Calculated properties

- orthorhombic Rh2Ti [Cmmm, #65], -0.5% biaxial strain in the (001) plane: r2SCAN+SOC density of states within about 0.2 eV of the Fermi level 0.655 states/eV per atom, energy relative to the unstrained cell 0.753 meV/atom, mean in-plane stress, positive in tension -1.755 GPa
- triclinic ordered HfS0.5Se1.5 [P-1, #2], on the lattice of Ti2SSe3: rVV10 (remark: without LO-TO splitting) highest zone-center phonon 315 cm-1
- AuInS2 [P42/m]: DFT-r2SCAN volume 29.8 Å³/atom
- tetragonal As3In5N2 [I-4m2, #119]: PET-OMat-S (machine-learned potential) formation energy 0.01 eV/atom
- cubic InMgScY [F-43m, #216]: AM05 formation energy -0.34 eV/atom
- rhombohedral As2S2Te [R3m, #160]: r2SCAN+rVV10 electron effective mass 0.15 m_e
- rhombohedral NiTa2V3 [R-3m, #166]: DFT-PBEsol formation energy -0.16 eV/atom
- cubic Fe5Hf [F-43m, #216], +1.2% uniaxial strain along [110]: DFT-r2SCAN magnetic moment 1.96 μB/atom
- trigonal O2TeY2 [P-3m1, #164]: DD-PBE0 theoretical smallest direct gap 1.724 eV
- rhombohedral ordered Cd0.5Hg0.5Se0.5Te0.5 [R3m, #160], +3% biaxial strain in the (0001) plane: DFT-PBEsol (remark: without LO-TO splitting) highest zone-center phonon 164 cm-1
- monoclinic AsMgPSi [Cc, #9]: DFT-PBEsol formation energy -0.35 eV/atom
- hexagonal C2Cr [P6/mmm, #191], on the lattice of CrB2: DFT-r2SCAN magnetic moment 0.86 μB/atom
- monoclinic Br2Se2Zr [C2/m, #12]: DFT (LDA) (remark: doubtful: it includes the strain energy of another functional's geometry) formation energy -1.32 eV/atom
- rhombohedral Be3MgSeTe3 [R3m, #160], -0.8% uniaxial strain along [0001]: DFT-HSE06 mean transverse strain 0.176 %
- tetragonal Mg4Sr [I4/m, #87]: DFT-r2SCAN volume 28.1 Å³/atom [measured: Mg4Sr (P63/mmc): volume 30.15 Å³/atom (diffraction)]
- trigonal AuGaPd2Sn [P3m1, #156]: r2SCAN-L volume 18.9 Å³/atom
- InAl3SbAs3 [P3m1], -1.5% biaxial strain in the (10-10) plane: PET-OMat-S (machine-learned potential) lowest optical phonon at the zone centre (negative if imaginary) 33.24 cm⁻¹
- trigonal BeS2Zn [P3m1, #156]: DFT-r2SCAN electron effective mass 0.47 m_e
- orthorhombic H2IRb [Pmmn, #59]: rVV10 volume 26.8 Å³/atom
- cubic Hf2TaZr [Fm-3m, #225]: DFT-PBEsol formation energy 0.16 eV/atom
- trigonal Al2O9Sr3Ti [P-3m1, #164], -0.5% biaxial strain in the (0001) plane: DFT-r2SCAN strain normal to the (0001) plane 0.316 %
- monoclinic CGe2Si4Sn [Pm, #6], +1% biaxial strain in the (001) plane: DFT-r2SCAN (remark: without LO-TO splitting) highest zone-center phonon 740 cm-1
- monoclinic Mg2PbSe4Zn [Pm, #6]: DFT-PBEsol static dielectric constant 12.1
- Ti4HfC4 [I4/m]: DFT-PBEsol density of states within about 0.2 eV of the Fermi level 0.276 states/eV per atom, shear modulus (Hill average) 160.4 GPa, Young's modulus (Hill average) 386.0 GPa, elastic constant C11 444.9 GPa, elastic constant C12 87.65 GPa, elastic constant C13 96.40 GPa
- trigonal ordered PbHgSe1.5Te0.5 [P3m1, #156]: DFT-HSE06 volume 35.6 Å³/atom
- chalcopyrite BeGeP2: DFT-PBEsol elastic constant C44 79.38 GPa, highest zone-centre vibration of the computed cell 616.8 cm⁻¹, Poisson's ratio (Hill average) 0.206, longitudinal speed of sound in a polycrystal 7.159 km/s, transverse speed of sound in a polycrystal 4.358 km/s, elastic Debye temperature 554.6 K
- rhombohedral Li7O6Ta [R3, #146], -1.2% biaxial strain in the (0001) plane: DFT-r2SCAN strain normal to the (0001) plane 0.833 %
- trigonal CsO6TaTe [P312, #149]: AM05 hole mass (harmonic mean over directions) 1.905 m_e
- Pb7Ge9 [P3m1]: PET-OMAD-S (machine-learned potential) volume 30.5 Å³/atom
- rhombohedral C4Sn3Ti [R3m, #160]: SCAN+rVV10 (remark: doubtful) electron effective mass 0.76 m_e
- rhombohedral ordered In0.5Ga0.5P0.75As0.25 [R3m, #160]: PET-OMat-S (machine-learned potential) lowest optical phonon at the zone centre (negative if imaginary) 39.45 cm⁻¹
- TiPdNiGa [F-43m], on the lattice of TiPdNiAl: DFT-PBEsol magnetic moment 0.00 μB/atom